DFT results

Crystal, Space group, Case, Functional, Remark, Cell volume per atom [Å^3/atom], measured
GaB3SbAs3, Ima2, -, PBEsol, -, 17.0, -
bcc elemental iron, Im-3m, -, BLYP, -, 12.0, volume 11.78 Å³/atom (diffraction)
TiV2NbSi4, Pmm2, -, r2SCAN, -, 14.2, -
Ge2SnSe2Te, I4/mmm, -, MACE-MPA-0 (machine-learned potential), -, 26.1, -
Ge2SeTe, R-3m, -, PBEsol, -, 23.5, -
MgPb, P4/mmm, (001) plane strained biaxially by +3.6%, SevenNet-0 (machine-learned potential), doubtful: it relaxed to a cell whose proportions differ from the given one's by over 8%, 26.7, -
Ca3HfTiO7, I4mm, -, PBEsol, -, 12.9, -
KBaI3, R-3, -, r2SCAN, -, 52.9, -
Li2AuP, P63/mmc, -, PBEsol, -, 15.0, -
ZrSi2O6, C2, -, PBEsol, -, 15.7, -
CaHf2W2S6, P4/mmm, pressurized to 5 GPa, CHGNet 0.3.0 (machine-learned potential), -, 18.2, -
Ru4RhCo3, Pmm2, -, PBEsol, -, 12.2, -